First-principles data

| compound | symmetry | system | theory | remark | result | lab value |
|---|---|---|---|---|---|---|
| orthorhombic NaAs | P212121 | pressurized to 3 GPa | PBEsol | - | length of lattice vector a 5.760 Å; cell length b 5.968 Å; cell parameter along the c axis 10.14 Å; theoretical density 3.734 g/cc; mean nearest-neighbor separation 2.636 Å | - |
| rhombohedral InGa2AlO6 | R3 | (0001) biaxial strain, ε = -1.2% | PBEsol | - | length of lattice vector a 5.017 Å; cell parameter along the c axis 13.77 Å; theoretical density 6.261 g/cc; mean nearest-neighbor separation 1.924 Å; shortest O–neighbor distance in the first coordination shell 1.901 Å; largest O–ligand distance in the first coordination shell 2.254 Å | - |
| ZrTiO4 | P21/m | - | PBEsol | - | length of lattice vector a 5.273 Å; cell length b 3.376 Å; cell parameter along the c axis 7.424 Å; theoretical density 5.255 g/cc; mean nearest-neighbor separation 1.975 Å; ∠(a, c) of the conventional cell 103.8 deg | ZrTiO4 (orthorhombic, Pbcn): density 5.15 g/cm³ (theoretical density from unit cell) |
| Mg4GeSiO8 | P3m1 | +3% biaxial strain in the (0001) plane | PBE | - | length of lattice vector a 6.218 Å; cell parameter along the c axis 4.855 Å; theoretical density 3.329 g/cc; mean nearest-neighbor separation 1.837 Å; shortest Mg–neighbor distance in the first coordination shell 2.079 Å; largest Mg–ligand distance in the first coordination shell 2.370 Å | - |
| Ba3Mn10O17 | R-3m | - | PBE+U | - | length of lattice vector a 5.954 Å; cell parameter along the c axis 38.68 Å | - |
| orthorhombic GdWBC | Pnma | - | PBE+U | - | length of lattice vector a 5.712 Å; cell length b 3.821 Å; cell parameter along the c axis 10.64 Å | - |
| calcite-type GaBO3 | R-3c | -0.5% uniaxial strain along [1-100] | PBEsol | - | length of lattice vector a 4.575 Å; cell parameter along the c axis 14.19 Å; theoretical density 4.962 g/cc; mean nearest-neighbor separation 1.503 Å; shortest Ga–neighbor distance in the first coordination shell 1.990 Å; largest Ga–ligand distance in the first coordination shell 1.999 Å | unstrained GaBO3 (R-3c): a = 4.571, c = 14.192 Å (single crystal, 293 K, single-crystal X-ray diffraction) |
| orthorhombic La-123 | - | - | PBE | - | length of lattice vector a 3.912 Å; cell length b 3.984 Å; cell parameter along the c axis 11.92 Å; theoretical density 6.399 g/cc; mean nearest-neighbor separation 2.129 Å; shortest Cu–neighbor distance in the first coordination shell 1.875 Å | a = 3.923, c = 11.782 Å (La-123 structure, X-ray diffraction, on the paper's own axes) |
| Sn2GeTe3 | P-3m1 | - | PBEsol | - | length of lattice vector a 4.343 Å; cell parameter along the c axis 10.66 Å; theoretical density 6.604 g/cc; mean nearest-neighbor separation 3.051 Å; shortest Te–neighbor distance in the first coordination shell 2.979 Å; largest Te–ligand distance in the first coordination shell 3.124 Å | - |
| hexagonal vanadium diboride | - | (0001) biaxial strain, ε = -1% | PBE | - | length of lattice vector a 2.967 Å; cell parameter along the c axis 3.044 Å; theoretical density 5.193 g/cc; mean nearest-neighbor separation 1.906 Å; shortest B–neighbor distance in the first coordination shell 1.713 Å; largest B–ligand distance in the first coordination shell 1.713 Å | unstrained VB2 (C32, P6/mmm): a = 3.01, c = 3.07 Å; unstrained VB2 (hexagonal, P6/mmm): density 5.1 g/cm³ (X-ray) |
| orthorhombic Fe2OF3 | Cmcm | - | PBE | not the ground state | length of lattice vector a 7.073 Å; cell length b 6.639 Å; cell parameter along the c axis 6.175 Å; theoretical density 4.230 g/cc; mean nearest-neighbor separation 2.002 Å; shortest Fe–neighbor distance in the first coordination shell 1.898 Å | - |
| ThGe2 | I41/amd | -2.25% biaxial strain in the (001) plane | r2SCAN | - | length of lattice vector a 3.948 Å; cell parameter along the c axis 17.33 Å; theoretical density 9.276 g/cc; mean nearest-neighbor separation 2.701 Å; shortest Ge–neighbor distance in the first coordination shell 2.488 Å; largest Ge–ligand distance in the first coordination shell 2.818 Å | unstrained ThGe2 (orthorhombic): density 8.64 g/cm³; unstrained ThGe2 (α, Cc (ThSi2 type), I41/amd): a = 4.133, c = 14.202 Å |
| trigonal WMo3N4 | P-3m1 | uniaxial strain ∥ [1-100]: -2% | LDA | - | length of lattice vector a 2.778 Å; cell parameter along the c axis 11.30 Å; theoretical density 11.45 g/cc; mean nearest-neighbor separation 2.138 Å; shortest N–neighbor distance in the first coordination shell 2.133 Å; largest N–ligand distance in the first coordination shell 2.159 Å | - |
| alpha-cadmium indium selenide | - | - | PBEsol | - | length of lattice vector a 5.782 Å; cell parameter along the c axis 5.922 Å; theoretical density 5.519 g/cc; mean nearest-neighbor separation 2.613 Å; shortest Cd–neighbor distance in the first coordination shell 2.640 Å; largest Cd–ligand distance in the first coordination shell 2.640 Å | a = 5.817 Å (pseudocubic), density 5.54 g/cm³ (tetragonal pseudocubic) |
| monoclinic TaNb3Se8 | P2/m | - | PBEsol | - | length of lattice vector a 5.741 Å; cell length b 3.401 Å; cell parameter along the c axis 13.05 Å; theoretical density 7.116 g/cc; mean nearest-neighbor separation 2.547 Å; ∠(a, c) of the conventional cell 90.02 deg | - |
| hexagonal SbTaP2I2 | P-6m2 | pressurized to 0.5 GPa | PBE+D3(BJ) | - | length of lattice vector a 3.811 Å; cell parameter along the c axis 12.47 Å; theoretical density 6.547 g/cc; mean nearest-neighbor separation 2.769 Å; shortest Ta–neighbor distance in the first coordination shell 2.486 Å; largest Ta–ligand distance in the first coordination shell 2.486 Å | - |
| tetragonal PbTiO2S | P4mm | pressurized to 10 GPa | PBE | - | length of lattice vector a 3.830 Å; cell parameter along the c axis 5.215 Å; theoretical density 6.926 g/cc; mean nearest-neighbor separation 2.129 Å; shortest Pb–neighbor distance in the first coordination shell 2.557 Å; largest Pb–ligand distance in the first coordination shell 2.557 Å | - |
| orthorhombic Zr2NTe | Pmm2 | (100) biaxial strain, ε = -3% | PBE | - | length of lattice vector a 3.321 Å; cell length b 3.331 Å; cell parameter along the c axis 6.359 Å; theoretical density 7.650 g/cc; mean nearest-neighbor separation 2.512 Å; shortest Zr–neighbor distance in the first coordination shell 2.372 Å | - |
| β-LiAsSe2 | - | - | PBE | - | length of lattice vector a 12.56 Å; cell length b 5.546 Å; cell parameter along the c axis 5.639 Å; theoretical density 4.396 g/cc; mean nearest-neighbor separation 2.497 Å; ∠(a, c) of the conventional cell 112.7 deg | - |
| orthorhombic MgCd2HgSe4 | Pmm2 | uniaxial strain ∥ [010]: +3% | PBE | - | length of lattice vector a 4.375 Å; cell length b 8.965 Å; cell parameter along the c axis 6.026 Å; theoretical density 5.379 g/cc; mean nearest-neighbor separation 2.654 Å; shortest Hg–neighbor distance in the first coordination shell 2.705 Å | - |
| trigonal W3ReS5Se3 | P3m1 | - | r²SCAN+D3(BJ) | - | length of lattice vector a 3.210 Å; cell parameter along the c axis 25.27 Å; theoretical density 8.358 g/cc; mean nearest-neighbor separation 2.433 Å | - |
| Si2GeSn | P3m1 | +0.5% uniaxial strain along [0001] | r2SCAN | - | length of lattice vector a 4.070 Å; cell parameter along the c axis 13.53 Å; theoretical density 4.236 g/cc; mean nearest-neighbor separation 2.473 Å; shortest Ge–neighbor distance in the first coordination shell 2.452 Å; largest Ge–ligand distance in the first coordination shell 2.565 Å | - |
| trigonal Hf2ZrSe4Te2 | P3m1 | (0001) biaxial strain, ε = +1% | r²SCAN+D3(BJ) | - | length of lattice vector a 3.854 Å; cell parameter along the c axis 19.11 Å; theoretical density 6.888 g/cc; mean nearest-neighbor separation 2.749 Å; shortest Te–neighbor distance in the first coordination shell 2.857 Å; largest Te–ligand distance in the first coordination shell 2.858 Å | - |
| trigonal NbW3S7Se | P3m1 | uniaxial strain ∥ [11-20]: +1.6% | r²SCAN+D3(BJ) | - | length of lattice vector a 3.226 Å; cell parameter along the c axis 24.73 Å; theoretical density 6.991 g/cc; mean nearest-neighbor separation 2.427 Å; shortest S–neighbor distance in the first coordination shell 2.403 Å; largest S–ligand distance in the first coordination shell 2.453 Å | - |